## ordered Si0.25Ge0.75C in P-43m, no. 215
GFN1-xTB (tight binding) results
direction-averaged hole mass mh (harmonic mean): 0.655 m0

## MgCdAl4O8 in F-43m
MACE-MPA-0 (machine-learned potential) results
formation energy from the elements: -2.83 eV atom⁻¹

## FeCo6 in Cmcm, no. 63
MEAM (force field) results
remark: without LO-TO splitting
highest optical phonon frequency at Γ: 372 1/cm

## AuVO2 in R-3m
revPBE results
magnetization M: 0.27 μB per atom

## RuCoSi4 in R-3m
PW91 results
near-Fermi-level density of states (DOS, window half-width ≈ 0.2 eV): 0.325 states/eV per atom

## Pd6GeSi2 in P-62m, no. 189, +3% biaxial strain in the (0001) plane, other dimensions held
r²SCAN results
near-Fermi-level density of states (DOS, window half-width ≈ 0.2 eV): 0.211 states/eV per atom
avg. in-plane stress (+ = tension): 10.03 GPa

## Sn2Pb5Si in R3m, no. 160
PW91 results
V/N: 39.4 A^3/atom

## Zn2AsI in P-6m2, no. 187
PET-OMAD-S (machine-learned potential) results
V/N: 21.8 A^3/atom

## SnSi5C6 in P3m1, at 6 GPa
GFN1-xTB (tight binding) results
remark: without LO-TO splitting
highest optical phonon frequency at Γ: 916 1/cm

## AuCuSn8 in C222, no. 21
GGA-PBEsol results
formation energy from the elements: -0.07 eV atom⁻¹

## CuSbSe2 in Pmn21
DFT-LDA results
near-Fermi-level density of states (DOS, window half-width ≈ 0.2 eV): 0.305 states/eV per atom

## rhombohedral LiNbO3 in R3c, no. 161
SevenNet-l3i5 (machine-learned potential) results
V/N: 11.1 A^3/atom
measured: volume 10.55 Å³/atom (diffraction)

## TiO2 in P42/nmc, no. 137, on the lattice of HfO2
GGA-PBEsol results
remark: without LO-TO splitting
highest optical phonon frequency at Γ: 577 1/cm
measured: unstrained TiO2 (rutile, P42/mnm): highest zone-centre phonon 826 cm⁻¹ (single crystal, B2g mode)

## HgZnTe2 in R3m
PET-OMAD-S (machine-learned potential) results
remark: without LO-TO splitting
highest optical phonon frequency at Γ: 174 1/cm

## ordered Sn0.5Ge0.5O, atomically thin sheet
DFT-LDA results
ionization potential (IP): 5.86 eV

## Si2N2O in Cmc21, no. 36, at 20 GPa
PET-MAD-S 1.6 (machine-learned potential) results
V/N: 9.9 A^3/atom
measured: Si2N2O (Cmc21) at ambient pressure: volume 11.76 Å³/atom (diffraction)

## Fe2CoNi in P4/mmm, no. 123, +1% biaxial strain in the (100) plane
TPSS results
near-Fermi-level density of states (DOS, window half-width ≈ 0.2 eV): 1.150 states/eV per atom
⟨vF⟩: 2.424 10⁵ m/s
spin polarization near the Fermi level: -75.09 %
largest on-site spin moment: 2.716 μB

## Ga4SbP3 in P-43m
SCAN results
remark: doubtful: it includes the strain energy of another functional's geometry
formation energy from the elements: -0.32 eV atom⁻¹

## cotunnite-type SrH2 in Pnma, no. 62, -2.4% biaxial strain in the (001) plane
RPBE results
calculated energy gap: 3.25 eV

## Ga4TeSeS2 in P3m1, no. 156, -3.6% biaxial strain in the (0001) plane
PET-OMAD-S+D3(BJ) (machine-learned potential) results
lowest optical-branch frequency at the BZ center (negative for an imaginary mode): 26.23 1/cm

## MgNb2O6 in P21212, no. 18
HSE06@PBE results
calculated minimum direct band gap: 5.028 eV
measured: MgNb2O6 (Pbcn): optical gap 4.2 eV (single crystal, 15 K, optical absorption edge)

## CoNi in R-3m, no. 166
r²SCAN results
magnetization M: 1.24 μB per atom
measured: Co0.5Ni0.5 (alloy, Fm-3m): saturation moment per atom 1.14 μB

## Fe2Co3Ni3 in P4mm, no. 99
PET-OMat-S (machine-learned potential) results
C44: 130.7 GPa

## O in P3221, no. 154
r2SCAN+D3(BJ) results
calculated minimum direct band gap: 4.256 eV